{"formula": "infinite-layer SrCuO2", "sg": "P4/mmm", "case": "-1.6% biaxial strain in the (001) plane", "xc": "HSE", "calculated band gap Eg [eV]": 0.00, "experiment": "unstrained SrCuO2 (Cmcm): band gap 1.42 eV (single crystal, 300 K, polarized absorption)"}
{"formula": "Ba3OS2", "sg": "P-3m1", "case": "[1-100] axis strained uniaxially by +1.6%", "xc": "DFT-LDA", "calculated direct gap Eg,dir [eV]": 1.890}